Calculated properties

Calculations on L12-ordered Au3Cu with MACE-MPA-0 (machine-learned potential) yield a lowest zone-center optical phonon frequency (negative if imaginary) of 74.71 cm⁻¹.
With hybrid DFT (HSE06), we obtain for monoclinic Cu1 In1 Pd1 (space group No. 11) a DOS near EF (about ±0.2 eV) of 0.203 states/eV per atom.
Calculations on weberite-type La3TaO7 (uniaxially strained by -1% along [100]) with RS-DDH yield a theoretical direct band gap of 5.690 eV. In experiments on unstrained La3TaO7 (orthorhombic weberite, Cmcm), the band gap is 4.6 eV.
With HSEsol, we obtain for orthorhombic Ga1 In2 P3 (space group No. 36) a theoretical direct band gap of 1.575 eV.
With DFT (r2SCAN), we obtain for NbAl5 (space group Amm2) an average volume per atom of 16.1 Å3/atom.
With hybrid DFT (HSE06), we obtain for hcp Cu an average volume per atom of 12.0 Å3/atom. Measurements on Cu (Fm-3m) find a volume of 11.81 Å³/atom (diffraction).
Calculations on tetragonal Ag2 Al1 Cu2 In1 Zr2 (space group No. 115) (in the Zr2Pd2Ag2InAl lattice) with hybrid DFT (HSE06) yield a theoretical Eg of 0.00 eV.
Calculations on monoclinic Al1 La1 S1 Se1 (space group No. 6) with TASK yield a CBM effective mass of 0.48 m_0.